Simulation summary

vdW-DF2 predicts that ordered Zr<sub>0.5</sub>Ti<sub>0.5</sub>N in P4/mmm, tetragonal (+2.25% (100) biaxial strain, out-of-plane dimension fixed) has a computed band gap of 0.00 eV.
GW (G0W0@PBEsol) gives B2 NaCl in Pm-3m a computed band gap of 6.61 eV. Measurements on NaCl (phase not stated) find a band gap of 8.5 eV (approximate, exciton absorption not clearly separated, optical absorption).
RPBE+D3 predicts that AlB<sub>5</sub>N<sub>3</sub>P<sub>3</sub> in C2, monoclinic has a computed band gap of 1.22 eV.
DFT (PBE) predicts that Chevrel-phase LiMo<sub>6</sub>Se<sub>8</sub> (biaxial ε<sub>∥</sub> = -1.5%, (0001) plane) has a computed band gap of 0.00 eV. Measurements on unstrained LiMo6Se8 (R-3) find a band gap of 0 eV (a metal, no gap).
GW (G0W0@PBE) gives SiO2 in Fd-3m (at 1.5 GPa) a computed band gap of 8.48 eV. When SiO2 (phase not stated) at ambient pressure is measured, the band gap is 8.95 eV.
DFT (PBE) predicts that LiMgP in P4/nmm, tetragonal has a computed band gap of 1.53 eV. When LiMgP (F-43m) is measured, the band gap is 2.43 eV (optical).
HSEsol predicts that an ultrathin sheet of TiF<sub>3</sub> (ε<sub>biax</sub> = -1% in plane) has a computed band gap of 2.81 eV.
GW (G0W0@PBE) gives alpha-Ga<sub>2</sub>O<sub>3</sub> in R-3c, rhombohedral a computed band gap of 4.08 eV. Experimentally, it has a band gap of 5.1 eV (α, corundum).